Compound & Symmetry & Functional & Remark & Highest Γ-point phonon frequency [cm⁻¹] & experiment \\
\hline
fluorite zirconium dioxide & - & PBE0 & without LO-TO splitting & 581 & ZrO2 (monoclinic, P21/c): highest zone-centre phonon = 757 cm⁻¹ (highest Raman-active mode, Raman spectroscopy) \\
delafossite CuGaO2 & R-3m & BEEF-vdW & without LO-TO splitting & 664 & highest zone-centre phonon = 729 cm⁻¹ (rhombohedral delafossite, Raman spectroscopy) \\
elpasolite cesium sodium iron chloride & - & r²SCAN+U+rVV10, harmonic & without LO-TO splitting & 297 & highest zone-centre phonon = 299.7 cm⁻¹ (single crystal, 110 K, polarised Raman scattering) \\
rutile SnO2 & P42/mnm & r²SCAN+D3 & without LO-TO splitting & 772 & highest zone-centre phonon = 779.5 cm⁻¹ (rutile, powder, 80 K, Raman spectroscopy) \\
molybdite (molybdenum(VI) oxide) & - & r²SCAN+rVV10, harmonic & without LO-TO splitting & 1058 & highest zone-centre phonon = 994 cm⁻¹ (orthorhombic alpha, powder, micro-Raman) \\
sylvanite (AgAuTe$_{4}$) & - & AM05 & without LO-TO splitting & 170 & highest zone-centre phonon = 158 cm⁻¹ (300 K, polarized Raman) \\
cubic double perovskite barium magnesium tungstate & - & r²SCAN, harmonic & without LO-TO splitting & 811 & highest zone-centre phonon = 817 cm⁻¹ (ordered perovskite, nu1 mode of WO6 octahedron, Raman) \\
zircon-type neodymium vanadate & - & r²SCAN+rVV10 & without LO-TO splitting & 905 & highest zone-centre phonon = 871.1 cm⁻¹ (Raman) \\